Computed values

crystal & symmetry & case & theory & result & measured \\
\hline
huntite (CaMg$_{3}$(CO$_{3}$)$_{4}$) & - & - & r2SCAN & shear modulus 47 GPa; Young's modulus 124 GPa & - \\
tetragonal Al$_{2}$SbAs & I$\bar{4}$2d & - & r2SCAN+rVV10 & calculated least direct gap 1.52 eV; calculated band gap with spin-orbit coupling 1.38 eV & - \\
tetragonal CuIn$_{3}$Sb$_{2}$Te$_{2}$ & P$\bar{4}$m2 & - & HSE06 & calculated least direct gap 0.56 eV & - \\
BiSb2 & P-3m1 & - & HSE06 with spin-orbit coupling & calculated band gap 0.00 eV & - \\
Zr2TiN2 & Immm & - & r2SCAN & bulk modulus 195 GPa & - \\
orthorhombic intermetallic Mg$_{2}$ZrIn$_{3}$ & Cmmm & - & r2SCAN & density 6.18 g/cm³; energy above competing phases 8 meV/atom; cohesive energy 3.00 eV/atom; states at Fermi level 0.31 per eV per atom & - \\
rhombohedral perovskite BiAlO$_{3}$ & - & neutral Al vacancy & r2SCAN+rVV10 & change of the net moment by a vacancy 1 μB & - \\
monoclinic YMg$_{16}$In$_{7}$P$_{8}$N$_{32}$ & Cm & - & r2SCANh & calculated band gap 3.22 eV & - \\
rhombohedral mercury cadmium sulfide (HgCd$_{4}$S$_{5}$) & R3m & - & HSE06 & calculated least direct gap 1.52 eV; calculated band gap with spin-orbit coupling 1.50 eV & - \\
Zn2SiO4 & Pbca & - & HSE06 & volume 11.7 Å³/atom & Zn2SiO4 (R-3): volume = 12.42 Å³/atom (diffraction) \\
cubic zirconium tin molybdenum oxide (Zr$_{12}$Sn$_{3}$MoO$_{32}$) & I$\bar{4}$3m & - & HSE06 & calculated band gap 3.47 eV & - \\
monoclinic YScSi$_{2}$O$_{7}$ & C2 & - & an estimate of Ce³⁺'s light (r2SCAN+U ΔSCF and a learned potential's force constants) & estimated Stokes shift of Ce³⁺ 0.21 eV; estimated width of each of Ce³⁺'s two emission bands at 300 K 194 meV & - \\